{"compound": "NaNbO2", "space_group": "No. 194", "method": "rev-vdW-DF2", "mean atomic volume [Å^3/atom]": 11.0, "measured": "volume = 11.01 Å³/atom (diffraction)"}
{"compound": "KTh2V3O12", "space_group": "No. 70", "method": "DFT-r2SCAN", "magnetic moment per atom [Bohr magnetons per atom]": 0.00}
{"compound": "Ga2SbP", "space_group": "No. 122", "method": "DFT-HSE06", "mean atomic volume [Å^3/atom]": 24.2}
{"compound": "YAl2", "space_group": "No. 227", "method": "DFT-r2SCAN", "mean atomic volume [Å^3/atom]": 20.2}
{"compound": "AgAu5", "space_group": "No. 123", "method": "PBEsol with the coupling to phonons", "Sommerfeld coefficient [mJ/(mol K²)]": 4.62}
{"compound": "Eu3ErGa2", "space_group": "No. 26", "method": "r2SCAN, Reuss's bound at 300 K", "r2SCAN Reuss-averaged bulk modulus at 300 K [GPa]": 28.1}
{"compound": "CsK2BiF6", "space_group": "No. 47", "method": "PBEsol, harmonic", "minimum PBEsol ω_opt at Γ (< 0 if imaginary) [cm^-1]": 41, "highest zone-centre vibrational frequency in PBEsol neglecting LO–TO splitting [cm^-1]": 366, "PBEsol-calculated frequency of the lowest-lying cell-doubling phonon (negative for an unstable mode) [cm^-1]": 21, "largest imaginary phonon frequency from PBEsol (shown as negative, 0 if none) [cm^-1]": 0, "maximum lattice vibrational frequency at the PBEsol level [cm^-1]": 399, "PBEsol mean phonon frequency ⟨ω⟩ [cm^-1]": 169}
{"compound": "AgC5N6H3", "space_group": "No. 14", "method": "r2SCAN+D4", "formation energy from the elements [eV atom⁻¹]": 0.20}
{"compound": "calcite-type MgCO3", "method": "DFT-HSE06", "calculated electronic band gap [eV]": 7.16}
{"compound": "L12 LaTl3", "method": "DFT-r2SCAN", "phonon-limited resistivity at 300 K along the most conductive direction (r2SCAN) [uOhm cm]": 22.59, "resistivity anisotropy ρ_max/ρ_min (r2SCAN)": 1, "ρ_ph(77 K) from Ziman's formula with r2SCAN [uOhm cm]": 5.20, "phonon-limited (1/ρ)(dρ/dT) at T = 300 K from r2SCAN [% per K]": 0.34, "electron transport lifetime τ_tr at 300 K (Drude model, r2SCAN) [fs]": 6.7, "r2SCAN plasma frequency [eV]": 5.67}
{"compound": "SrCdNbN3", "space_group": "No. 9", "method": "DFT-r2SCAN", "mean atomic volume [Å^3/atom]": 17.0}
{"compound": "K4O(O2)", "space_group": "No. 12", "method": "DFT-HSE06", "calculated electronic band gap [eV]": 3.52}
{"compound": "half-Heusler TiPtGe", "space_group": "No. 216", "method": "DFT-r2SCAN", "formation energy from the elements [eV atom⁻¹]": -0.98}
{"compound": "Sc2CO", "space_group": "No. 123", "method": "DFT-r2SCAN", "phonon-limited resistivity at 300 K along the most conductive direction (r2SCAN) [uOhm cm]": 19.13, "resistivity anisotropy ρ_max/ρ_min (r2SCAN)": 1.03, "ρ_ph(77 K) from Ziman's formula with r2SCAN [uOhm cm]": 0.60, "phonon-limited (1/ρ)(dρ/dT) at T = 300 K from r2SCAN [% per K]": 0.52, "τ_Drude(300 K) [fs]": 36.2, "r2SCAN plasma frequency [eV]": 2.65}
{"compound": "Cs2Cu2SnS4", "space_group": "No. 72", "method": "DFT-r2SCAN", "crystallographic density D_x [g/cm^3]": 4.56, "decomposition energy ΔE_d (compound minus competing phases) [meV atom⁻¹]": 25, "E_coh [eV atom⁻¹]": 3.52}
{"compound": "TlNbWO6", "space_group": "Ima2", "method": "DFT-HSE06", "calculated electronic band gap [eV]": 4.33}
{"compound": "Sm2ThAlC", "space_group": "No. 123", "method": "PBEsol, quasi-harmonic to first order", "average linear thermal expansion coefficient at 300 K (PBEsol) [ppm/K]": 5.0, "average linear thermal expansion coefficient from 300 to 1000 K calculated with PBEsol [ppm/K]": 5.3, "GGA-PBEsol mean Grüneisen coefficient at 300 K": 0.75, "isochoric thermal pressure coefficient at 300 K calculated with the PBEsol functional [MPa/K]": 1.19}
{"compound": "ReTcZn", "space_group": "No. 164", "method": "derived from r2SCAN and from Eliashberg theory (on PBEsol's linear response)", "μ₀H_c(0 K) [mT]": 23}
{"compound": "CaAg2SnPo4", "space_group": "I-42m", "method": "r2SCAN with spin-orbit coupling", "E_inv (r2SCAN, negative for inverted bands) [eV]": -0.25}
{"compound": "RuBi4I2", "space_group": "No. 87", "method": "r2SCAN with spin-orbit coupling", "E_inv (r2SCAN, negative for inverted bands) [eV]": 0.65}
{"compound": "Mg(ClO2)2", "space_group": "P-1", "method": "r2SCAN+rVV10", "static ε_r": 5.3}
{"compound": "Ac4BiSb3O4", "space_group": "No. 25", "method": "r2SCAN+rVV10", "lowest plasma energy E_p over electric-field directions [eV]": 0.71, "fraction of incident solar radiation absorbed by a flat surface [%]": 39, "−ε′/ε″ (633 nm)": 3.00, "reflectivity R(λ = 633 nm) [%]": 67, "daylight transmittance at a film thickness of 10 nm [%]": 81, "difference in reflectivity between polarization directions at a wavelength of 633 nm [points]": 68}
{"compound": "Zr2PbC MAX phase", "method": "r2SCAN, for the best-conducting or the mean polarisation", "lowest plasmon energy for the most conductive or the average polarisation [eV]": 15.76}
{"compound": "TiPdP", "space_group": "No. 62", "method": "DFT-r2SCAN", "crystallographic density D_x [g/cm^3]": 7.14, "decomposition energy ΔE_d (compound minus competing phases) [meV atom⁻¹]": 12, "E_coh [eV atom⁻¹]": 5.03, "Fermi-level density of states [per eV per atom]": 0.46}